Relaxed structures from a DFT study of 2H-MoTe2 (P63/mmc) with W on 4.17% of the Mo sites (5.4×10²⁰ cm⁻³); bulk layered crystal, periodic array of neutral dopants, at the undoped r2SCAN+rVV10 lattice

They can include metastable forms, forms that only their symmetry keeps from distorting, and reference structures, such as a clean host or a free molecule. Many lattices were held, and may come from another functional.

A doped cell (23 Mo, 48 Te and 1 W atoms), relaxed in r2SCAN+rVV10 on the undoped crystal's lattice:
72
Lattice="0 12.2706 0 -10.6266 6.1353 0 0 0 14.1809" pbc="T T T"
Te -3.537 4.086 1.744
Te -5.307 7.153 1.747
Te -1.765 7.151 1.747
Te -10.618 10.221 1.747
Te -7.074 10.221 1.746
Te -3.534 10.219 1.747
Te -8.848 13.286 1.747
Te -5.306 13.288 1.746
Te -1.765 13.286 1.749
Te -10.619 16.353 1.747
Te -7.079 16.355 1.747
Te -8.848 7.152 1.751
Mo -3.539 2.044 3.542
Mo -5.307 5.107 3.542
Mo -1.767 5.107 3.543
W -10.621 8.177 3.546
Mo -7.073 8.178 3.545
Mo -3.534 8.174 3.544
Mo -8.843 11.242 3.544
Mo -5.304 11.242 3.544
Mo -1.764 11.237 3.545
Mo -10.62 14.308 3.544
Mo -7.077 14.31 3.542
Mo -8.849 17.373 3.545
Te -3.537 4.085 5.34
Te -8.847 7.152 5.339
Te -5.306 7.152 5.341
Te -1.765 7.15 5.34
Te -10.62 10.223 5.341
Te -7.074 10.221 5.343
Te -3.535 10.219 5.341
Te -8.847 13.286 5.34
Te -5.306 13.288 5.34
Te -1.767 13.287 5.339
Te -10.62 16.352 5.342
Te -7.077 16.354 5.34
Te -3.542 2.045 8.837
Te 0 2.045 8.837
Te -8.856 5.113 8.838
Te -5.314 5.113 8.837
Te -1.771 5.113 8.837
Te -7.084 8.181 8.838
Te -3.543 8.181 8.838
Te 0 8.181 8.837
Te -8.855 11.248 8.838
Te -5.313 11.248 8.837
Te -1.771 11.248 8.838
Te -7.084 14.316 8.838
Mo -1.771 1.023 10.634
Mo -7.085 4.091 10.634
Mo -3.542 4.091 10.633
Mo 0 4.09 10.634
Mo -8.856 7.158 10.634
Mo -5.314 7.158 10.635
Mo -1.771 7.158 10.634
Mo -7.084 10.226 10.635
Mo -3.542 10.226 10.634
Mo 0 10.225 10.635
Mo -8.856 13.293 10.634
Mo -5.313 13.293 10.634
Te -3.542 2.046 12.43
Te 0 2.045 12.431
Te -8.856 5.113 12.431
Te -5.313 5.113 12.431
Te -1.771 5.113 12.43
Te -7.085 8.181 12.431
Te -3.542 8.181 12.431
Te 0 8.18 12.431
Te -8.856 11.248 12.431
Te -5.313 11.248 12.431
Te -1.771 11.249 12.431
Te -7.084 14.316 12.431
